With r²SCAN, we obtain for cubic palladium monotelluride (Fm-3m) (remark: without LO-TO splitting) an ω_max(Γ) of 139 cm^-1.
Calculations on body-centered cubic rubidium with GGA-PBEsol yield a mean atomic volume of 86.0 Å³/atom. When it is measured, the volume is 87.10 Å³/atom (5 K, diffraction).
Calculations on monoclinic Hg6S5Te (C2) with PET-OMat-S+D3(BJ) (machine-learned potential) yield a bulk modulus B of 51 GPa.
Calculations on K2AcBiSe4 (P2/m) with GGA-PBEsol yield a formation energy per atom of -1.28 eV per atom.
With r²SCAN, we obtain for trigonal strontium scandium iron oxide (Sr2ScFe3O9) (P-3m1) a density of 5.375 g/cm³, an average nearest-neighbor distance ⟨d_NN⟩ of 2.043 Å, a lattice parameter along the a axis of 5.394 Å, a lattice constant c of 6.518 Å and an average distance from the Sc site to its 12 nearest neighbors of 2.630 Å.
Calculations on monoclinic intermetallic Pd5Cd (C2/m) with PET-OMat-S (machine-learned potential) yield a mean atomic volume of 16.0 Å³/atom.
With GGA-PBEsol, we obtain for monoclinic Cu2CaSiSSe3 (Cm) a bulk modulus B of 60 GPa.
Calculations on cubic ordered Sr0.25Ca0.75Po (Pm-3m) (+1.5% biaxial (110) strain at constant perpendicular cell length) with GGA-PBEsol yield a hole effective mass (harmonic mean over directions) of 0.226 mₑ, a median of the optical transition energies of 4.089 eV, a total energy per atom referenced to zero strain of 3.636 meV/atom and a mean in-plane normal stress in the tension-positive convention of 1.161 GPa.
With DD-RSH-CAM, we obtain for monoclinic C5H7N3O3 (P21/c) (at a pressure of 6 GPa) a computed E_gap of 4.22 eV.
With GGA-PBEsol, we obtain for trigonal GeSi5 (P3m1) a mean atomic volume of 20.4 Å³/atom.
Calculations on tetragonal intermetallic Mo2Ni (I4/mcm) with GGA-PBEsol yield a density of states N(E) averaged over approximately E_F ± 0.2 eV of 1.028 states/eV per atom.
With WC, we obtain for cubic intermetallic TiFeNiAl (F-43m) (remark: doubtful) a largest local magnetic moment (spin contribution) of 0.400 μ_B.
With LDA, we obtain for tetragonal intermetallic NaBeBi (P4/nmm) a computed E_gap of 0.49 eV.
Calculations on trigonal lead bismuth oxide (PbBi2O6) (P-31m) with rSCAN yield an electron effective mass m* of 0.38 mₑ.
With LDA, we obtain for HfSeH2 (R3m) a min. optical phonon freq. at Γ (imag. as negative) of 171.9 cm^-1.
Calculations on rhombohedral barium hexafluoroiridate(IV) (R-3m) (under uniaxial strain of -1.5% in the [11-20] direction) with r²SCAN (remark: doubtful) yield a total energy per atom referenced to zero strain of 0.720 meV/atom.
With MACE-MPA-0 (machine-learned potential), we obtain for monoclinic cobalt iron nitride (CoFe3N4) (Pc) (remark: without LO-TO splitting) an ω_max(Γ) of 337 cm^-1.
With GGA-PBEsol, we obtain for wurtz-kesterite Ag2ZnSiS4 (under uniaxial strain of +0.5% in the [001] direction) a mean atomic volume of 20.2 Å³/atom.
Calculations on Zr2InN MAX phase with LDA yield a density of states N(E) averaged over approximately E_F ± 0.2 eV of 0.419 states/eV per atom.
With optPBE-vdW, we obtain for CuAlF6 (P-3) (remark: doubtful) a hole effective mass (harmonic mean over directions) of 6.381 mₑ and a largest local magnetic moment (spin contribution) of 0.963 μ_B.
With HSE, we obtain for Ga6NP5 (P3m1) (+0.5% biaxial strain in the (0001) plane) a computed E_gap of 0.45 eV.
Calculations on monoclinic nickel indium tin antimonide (Ni4In2SnSb) (Pm) (lattice fixed to that of Cu4In2SnSb) with GGA-PBEsol yield a density of states N(E) averaged over approximately E_F ± 0.2 eV of 0.599 states/eV per atom.
With optB88-vdW, we obtain for monoclinic PbGe2Cl6 (C2/m) (ε = -3% along [100], all other strain components zero) a hole effective mass (harmonic mean over directions) of 2.024 mₑ.
Calculations on monoclinic barium silver antimonide (Ba3Ag2Sb4) (C2/m) with GGA-PBEsol yield a Hill-averaged shear modulus G_H of 20.22 GPa, a Young's modulus (Voigt–Reuss–Hill average) of 51.94 GPa, a ν_VRH of 0.285, a polycrystalline longitudinal sound velocity of 3.221 km/s, an isotropic aggregate V_S of 1.767 km/s and a θ_D from elastic constants of 185.2 K.